Simulation summary

Compound; Symmetry; Case; measured; Functional; Remark; Result
Pb6STe5; P-3m1; -; -; vdW-DF-cx; doubtful; electron effective mass 0.13 m_e
Ni3Te2Se4; C2/m; (110) surface, 7.2 Å film; -; DFT-HSE06; -; density of states within about 0.2 eV of the Fermi level 0.337 states/eV per atom
MgGaAlO4; C2/m; V_Ga[0], 42-atom cell, from the pure elements; -; DFT-PBEsol; -; formation energy 8.45 eV
GaAl3As2Sb2; P-4m2; -; -; DFT (LDA); -; "calculated widest gap near the Fermi level 0.733 eV; calculated gap between filled and empty levels 0.733 eV"
AgCu; R-3m; Cd_Ag (site 3 of 3), 20% Cd; -; MS0; -; density of states within about 0.4 eV of the Fermi level 0.284 states/eV per atom
InGa3S4; R3m; In_S[0] (site 2 of 4), 32-atom cell, from the pure elements; -; rVV10; doubtful; formation energy 2.82 eV
Mn2Pd3(101); I4/mmm; 9.0 Å film; -; DFT-r2SCAN; not the ground state; work function 4.05 eV
Al6PAs5; C2; -; -; DFT-HSE06; -; shortest distance between two atoms 2.387 Å
FeCo5Pd; R3m; -; -; MACE-MPA-0 (machine-learned potential); -; formation energy 0.09 eV/atom
Ti3Te4(110); C2/m; 10.7 Å film; -; MACE-MPA-0 (machine-learned potential); -; surface energy 0.55 J/m2
La5Ir2O12; C2/m; -; -; DFT-PBEsol; doubtful: a missing or small moment may come from starting with too little spin, or none; density of states within about 0.4 eV of the Fermi level 0.327 states/eV per atom
LaVO4; I41/a; -; LaVO4 (monoclinic monazite, P21/c): band gap 3.5 eV (powder); DFT-HSE06; -; "calculated widest gap near the Fermi level 4.686 eV; calculated gap between filled and empty levels 4.686 eV"
Y4TaN5; I4; -; -; DFT-PBEsol; without LO-TO splitting; highest zone-center phonon 520 cm-1
Mg8LaAg4; I4/mmm; Pb_Ag, 12.5% Pb; -; DFT-r2SCAN; -; density of states within about 0.4 eV of the Fermi level 0.440 states/eV per atom
TiS2; -; Ta substituting for Ti in a sheet, 11.1% Ta; -; DFT-r2SCAN; -; density of states within about 0.4 eV of the Fermi level 0.347 states/eV per atom
LiSr3Ru2O9; P-3; neutral Sr vacancy (site 1 of 2), 45-atom cell, from the pure elements; -; MACE-MPA-0 (machine-learned potential); -; formation energy 6.88 eV
Sc2Rh6B; Fm-3m; -; -; r2SCAN+SOC; -; density of states within about 0.4 eV of the Fermi level 0.699 states/eV per atom
melilite-type Ba2CoSi2O7; -; Ni_Co, 1 in 4; -; DFT-PBEsol; -; "net spin moment of the cell 11 μB; largest spin moment on one atom 2.487 μB"
Ti2C; I41/amd; Cu substituting for Ti, 1 in 16; -; DFT-PBEsol; -; substitution energy 2.84 eV
Al4N3P; Pm; Si substituting for P, 1 in 4; -; DFT (LDA); -; "calculated widest gap near the Fermi level 1.676 eV; calculated gap between filled and empty levels 0.000 eV"
LaPdSi(11-20); P63/mmc; 6.3 Å film; -; r2SCAN+rVV10+SOC; -; density of states within about 0.2 eV of the Fermi level 0.978 states/eV per atom
Ba2SrS3(001); Immm; 13.2 Å film; -; DFT-HSE06; -; ionization potential 4.31 eV
MgScAu2; P63/mmc; Mg_Sc[0], 32-atom cell; -; HSE03; -; density of states within about 0.4 eV of the Fermi level 0.459 states/eV per atom
La2Ni3IrGe4; P-4m2; Co substituting for Ni (5-fold site), 1 in 12; -; DFT-PBEsol; -; "density of states within about 0.4 eV of the Fermi level 0.589 states/eV per atom; spin polarisation near the Fermi level 0.32 %"